[r2SCAN meta-GGA] Gd3Ga5O12 garnet: energy of formation = -2.8 eV/atom
[HSEsol] diiron arsenide in P4/nmm: net moment = 2.0 μB/atom
[BLYP] B21W5 in P6_3/m: volume = 9 Å³/atom
[SCAN] 3R-copper gallium oxide: energy of formation = -1.5 eV/atom
[rev-vdW-DF2] InKS2 in C2/c: energy of formation = -1.0 eV/atom
[HSEsol] wolframite-type magnesium tungsten oxide in P2/c: lattice constant a = 4.661 Å, lattice constant b = 5.635 Å, lattice constant c = 4.886 Å, cell angle β = 90.60 degrees; vs experiment: a = 4.689, b = 5.675, c = 4.928 Å (wolframite, powder x-ray diffraction, on the paper's own axes)
[vdW-DF-cx] potassium blue bronze (K3Mo10O30): net moment = 0.0 μB/atom
[LAK] alpha-anhydrous borax in P-1: volume = 11 Å³/atom; vs experiment: volume = 11.34 Å³/atom (298 K, diffraction)
[r2SCANh] gamma-Ni31Si12: bulk modulus = 229 GPa
[DFT (PBEsol)] fluorite thoria: energy of formation = -4.0 eV/atom; vs experiment: formation enthalpy = -291.6 kcal/mol (298 K)
[PBE0] alpha-GeTe in R3m: calculated band gap = 1.2 eV; vs experiment: band gap = 0.6 eV (distorted rock salt)
[vdW-DF3-opt2] L12 Rh3Zr: longitudinal speed of sound = 5.94 km/s, transverse speed of sound = 3.30 km/s, Debye temperature = 440 K; vs experiment: Debye temperature = 436 K (calorimetric)
[an optimally tuned hybrid with spin-orbit coupling] stephanite (Ag5S4Sb), r2SCAN-optimized structure: calculated band gap = 1.6 eV; vs experiment: band gap = 1.6 eV (stephanite)
[BEEF-vdW] potassium triborate in P2_1/c: energy of formation = -2.4 eV/atom; vs experiment: KB3O5 (phase not stated): formation enthalpy = -2.6679 eV/atom (polycrystal, 298 K, solution calorimetry)
[PBE0] brucite magnesium dihydroxide: calculated band gap = 6.9 eV
[HSE06+D3] orthorhombic terbium manganite (remark: 4f moments left out): spin moment of Mn = 3.26 μB; vs experiment: ordered moment = 3.9 μB (single crystal, for Mn, 15 K, neutron diffraction)